DFT results

1. C15 MgZn$_2$ (Fd$\bar{3}$m, cubic), -2% biaxial strain in the (001) plane: r2SCAN volume 16 Å³ per atom [experiment: unstrained MgZn2 (P63/mmc): volume 16.23 Å³/atom (diffraction)]